AlB2As3 [P3m1]
functional: rVV10
mass density: 4.223 g cm⁻³
mean distance to the closest neighbouring atom: 2.214 Å
lattice constant a: 3.409 Å
c lattice constant: 21.36 Å
average distance from the As site to its 3 nearest neighbors: 2.219 Å

trigonal SrV₂As₂ [No. 164]
functional: MACE-MPA-0 (machine-learned potential)
atomic volume: 21.6 A^3/atom

alpha-Sc, P = 1.5 GPa
functional: GGA-PBE
lattice constant a: 3.292 Å
c lattice constant: 5.115 Å
mass density: 3.110 g cm⁻³
mean distance to the closest neighbouring atom: 3.186 Å
minimum first-shell coordination distance d_min of Sc: 3.186 Å
largest Sc–ligand distance in the first coordination shell: 3.292 Å
expt.: Sc (hcp, P63/mmc) at ambient pressure: a = 3.308, c = 5.265 Å (293 K); Sc (hex, P63/mmc) at ambient pressure: density 2.99 g/cm³

Al4Te2SeS [Pm], +1% biaxial strain in the (100) plane, other dimensions held
functional: GGA-PBE
E_strained − E_unstrained: 1.220 meV per atom
avg. in-plane stress (+ = tension): 0.705 GPa
directional harmonic mean hole mass ⟨1/mh*⟩⁻¹: 1.560 m_0

cubic perovskite BaZrO₃, +2.4% biaxial strain parallel to (110)
functional: GGA-PBE
calculated energy band gap: 2.90 eV
expt.: unstrained BaZrO3 (Pm-3m): band gap 4.97 eV (powder, 295 K, diffuse reflectance)

trigonal W₂TiReS₈ [No. 156]
functional: GGA-PBEsol
total magnetic moment per atom: 0.02 Bohr magnetons per atom

orthorhombic Al₄PAs₂Sb [No. 25]
functional: r2SCAN meta-GGA
me*: 0.29 m_0

monoclinic GeSi₃C₄ [No. 8]
functional: PET-MAD-S 1.6 (machine-learned potential)
atomic volume: 10.8 A^3/atom

tetragonal Pb₂HfRuO₆ [No. 123], P = 5 GPa
functional: LAK
electronic density of states near the Fermi level (within about 0.2 eV): 0.208 states/eV per atom
electron spin polarization in an energy window around EF: -91.41 %
largest single-site spin moment (m_max): 1.404 Bohr magnetons

WMoS₄, 2D slab, isotropic in-plane strain of -1%
functional: GGA-PBE
VBM depth below vacuum: 5.80 eV

orthorhombic Ta₃CN₂ [No. 46]
functional: GGA-PBEsol
electronic density of states near the Fermi level (within about 0.4 eV): 0.216 states/eV per atom
energy difference ΔE with respect to the Amm2 ordered configuration: -5.351 meV per atom

tetragonal Mn₆Ga₂CN [No. 123]
functional: PET-OMat-S (machine-learned potential)
C44: 62.22 GPa
Poisson's ratio (Hill): 0.290
longitudinal sound velocity vl (polycrystalline): 5.848 km s⁻¹
aggregate shear-wave velocity VS: 3.180 km s⁻¹
elastic-constant Debye temperature TD: 476.9 K

cubic Mg₂Mn₂OF₆ [No. 227]
functional: r2SCAN meta-GGA
largest single-site spin moment (m_max): 4.620 Bohr magnetons

orthorhombic CaLaAuSi₃ [No. 38]
functional: DFT-LDA
remark: doubtful
electronic density of states near the Fermi level (within about 0.4 eV): 0.425 states/eV per atom

rhombohedral LiCuCl₂ [No. 166], P = 3 GPa
functional: r2SCAN meta-GGA
directional harmonic mean hole mass ⟨1/mh*⟩⁻¹: 1.784 m_0

rhombohedral Hf₂Zr₂VN₅ [No. 166]
functional: WC
electronic density of states near the Fermi level (within about 0.2 eV): 0.408 states/eV per atom